Computed values

## Fe₄GeO₈ [P6₃mc]
r2SCAN results
modulus of elasticity in shear: 70 GPa
Young's modulus E: 184 GPa

## La₂MoO₆ [P3̄]
r2SCAN results
E_form: -3.08 eV/atom

## O₃Sr₅ [P4/nmm]
r2SCAN results
V/N: 28.2 Å³/atom

## FeCN₄H₇S [P1̄]
r²SCAN+rVV10 results
E_form: -0.27 eV/atom

## Ge₂KLi [I4̄2d]
r2SCAN results
density ρ: 2.83 g/cm³
cohesive energy E_c: 2.80 eV/atom

## icosahedral boron arsenide (AsB₆)
r²SCAN+rVV10 results
incompressibility: 193 GPa
observed: bulk modulus 150 GPa (powder, 300 K, synchrotron X-ray diffraction in a diamond anvil cell)

## AgInMn₂Te₄ [I4̄2m]
r²SCAN+rVV10 results
E_form: -0.43 eV/atom

## BaSi₂Y₃ [Imm2]
r2SCAN results
density ρ: 3.78 g/cm³
energy above the convex hull of competing phases: 241 meV/atom
cohesive energy E_c: 4.39 eV/atom
N(E_F): 0.58 per eV per atom